DFT results

Formula	Space group	System	Method	Remark	Result	expt.
Ge1 Mo3 Nb3 Sn1	R3	-	r²SCAN	-	volume 16.7 Å³ per atom	-
Ba2 Fe1 O6 Pb1	Fm-3m	at p = 3 GPa	r²SCAN	not the ground state	lattice constant a 8.159 Å; density 7.748 g/cm³; mean distance to the nearest neighbour 2.139 Å; shortest distance from Pb to its first shell of neighbours 2.158 Å; longest distance from Pb to its first shell of neighbours 2.158 Å; change in volume -2.030 %	-
Co2 Fe2 Pd3	R3m	+2.4% equibiaxial strain in (0001)	GGA-PBEsol	-	volume 13.1 Å³ per atom	-
Se3 Ti1	Cmcm	+2.4% equibiaxial strain in (010)	r²SCAN+D3(BJ)	-	longest distance from Se to its first shell of neighbours 3.119 Å; strain normal to the (010) plane -1.025 %	-
Mg1 Te1	F-43m	-	HSE06@PBE	-	calculated smallest direct gap 3.241 eV	band gap = 3.5 eV (quoted in the Experimental column of Table 1)
Au1 In5 S4 Se4	P-42m	-	r²SCAN	without LO-TO splitting	highest zone-center phonon frequency 341 cm⁻¹	-
Co1 Mn3 Ni4	P4/mmm	-	GGA-PBEsol	-	volume 10.5 Å³ per atom	-
Cd3 Mg1 Se1 Te3	P3m1	-3.6% equibiaxial strain in (0001)	PET-OMat-S (machine-learned potential)	-	volume 32.7 Å³ per atom	-
Ga2 Se2 Te1	P1	-	GGA-PBEsol	-	calculated smallest direct gap 1.056 eV	-
Sc2GeS4	Fd-3m	-	r²SCAN	-	volume 22.5 Å³ per atom	-
Al3 La2 Pd4 Si1	P-4m2	+0.8% equibiaxial strain in (100)	PET-MAD-S 1.6 (machine-learned potential)	-	volume 19.4 Å³ per atom	-
Pb2 Se1 Te2 Zn1	I4/mmm	-	r²SCAN	-	volume 31.3 Å³ per atom	-